TiNbC2 in #141 / r2SCAN meta-GGA / net magnetization: 0.00 μB/atom
Cu2P2O7 (copper(II) diphosphate) in #44 / r2SCAN meta-GGA / calculated VBM–CBM gap: 1.88 eV
MoMnCo4Ga2 in P4/mmm / r2SCAN meta-GGA / cell volume per atom: 12.3 Å3/atom
Ag3Fe2O5 in C2/m / r²SCAN+U / maximum local magnetic moment: 3.99 μ_B / μ_0M: 0.00 T / absolute value of the spin polarization at E_F: 26 % / energetic preference for ferromagnetism over the lowest-lying alternative ordering: -5 meV per magnetic atom
La3FeO6 in #36 / r²SCAN+U / cell volume per atom: 15.9 Å3/atom
Lu3NiCo2O9 in P212121 / r²SCAN+U / ρ_calc: 9.14 g cm⁻³ / formation energy ΔE_cp relative to the most competing phases: 18 meV per atom
TlF3 (thallic fluoride) in #225 / HSE06 hybrid DFT / ΔH_f: -1.37 eV atom⁻¹; vs experiment: TlF3 (Pnma): formation enthalpy = -573.2 kJ/mol (298 K)
LiBrF4 in P-1 / r2SCAN meta-GGA / cell volume per atom: 15.3 Å3/atom
LiV5O8 in #53 / r2SCAN meta-GGA / cell volume per atom: 10.3 Å3/atom
NiMn2F6 in #136 / r2SCAN meta-GGA / ρ_calc: 4.24 g cm⁻³ / E_coh: 4.50 eV atom⁻¹
CaBeO2 in #122 / r2SCAN meta-GGA / ΔH_f: -2.92 eV atom⁻¹
NSCl in #71 / r²SCAN+rVV10 / cell volume per atom: 23.8 Å3/atom
RbCuS in P63/mmc / r2SCAN meta-GGA / cell volume per atom: 23.3 Å3/atom
Ni2GaSi3 in #115 / r2SCAN meta-GGA / shear modulus of elasticity: 75 GPa / elastic modulus: 194 GPa
hexagonal lanthanum trihydroxide / r2SCAN meta-GGA / net magnetization: 0.00 μB/atom
LiBaAgS2 in I-4m2 / r²SCAN+rVV10 / formation energy ΔE_cp relative to the most competing phases: 25 meV per atom
H4P2O7 in #1, no spin / r²SCAN+rVV10 / ΔH_f: -1.71 eV atom⁻¹; vs experiment: H4P2O7 (phase not stated): formation enthalpy = -2241 kJ/mol (298 K)
SrPbSiO3(SeO3) in #8 / r2SCAN meta-GGA / cell volume per atom: 15.2 Å3/atom
LaPd2In in #225 / r2SCAN meta-GGA / ΔH_f: -0.75 eV atom⁻¹
AlBN2 in #14, compare: mixture / GGA-PBEsol / V_0 (PBEsol): 9.65 Å3/atom / PBEsol formation energy: -1.239 eV atom⁻¹
KScW2O8 (potassium scandium double tungstate) in #12 / r2SCAN meta-GGA / ΔH_f: -2.66 eV atom⁻¹
Eu2PdSi3 in #191 / r2SCAN meta-GGA / cell volume per atom: 21.4 Å3/atom; vs experiment: volume = 21.77 Å³/atom (diffraction)
Sc3Ni3Al2Si in #189 / the learned potential PET-OMATPES, at its own relaxed structure and not DFT's / MLIP-relaxed volume: 15.60 Å3/atom / MLIP formation energy (MLIP-relaxed structures): -0.537 eV atom⁻¹ / ML-potential decomposition energy (negative if stable, all structures relaxed with the same potential): 187 meV per atom
CuNi3O4 in #65 / r²SCAN+U (remark: the magnetic order is undecided) / net magnetization: 0.00 μB/atom
Ra3As2S8 in #15 / a fit to the RPA's screening (on r²SCAN's bands) / screening parameter μ: 1.24 Å⁻¹
Cs2Ca(TeO3)2 in R-3m / r2SCAN meta-GGA / high-frequency dielectric constant ε_∞ (r2SCAN): 3.14
Ba2TeCl3 in #139 / GGA-PBE / ρ_calc: 3.95 g cm⁻³ / formation energy ΔE_cp relative to the most competing phases: 43 meV per atom / E_coh: 3.98 eV atom⁻¹
Mo2O3 (dimolybdenum trioxide) in #167, u: 4.6, j: 0.75, double counting: following, kelvin: 600 / PBEsol+DMFT at 600 K with U = 4.6 eV and J = 0.75 eV / magnetic-ion share of the DMFT DOS at the gap edge where that share is smaller (0 if gapless or if a wide band sets the gap): 84 %
Ca6Zr5TiF36 in C2/m / PBE0 / calculated VBM–CBM gap: 8.10 eV
Li3RhCd3Ge in #25 / r2SCAN meta-GGA / cell volume per atom: 16.5 Å3/atom
Mo3Si4N9 in #187 / GGA-PBE / ρ_calc: 4.84 g cm⁻³ / formation energy ΔE_cp relative to the most competing phases: 16 meV per atom / E_coh: 6.13 eV atom⁻¹ / density of states at the Fermi energy: 0.08 per eV per atom
Ca2MgMoO6 in R3 / r²SCANh / calculated VBM–CBM gap: 3.98 eV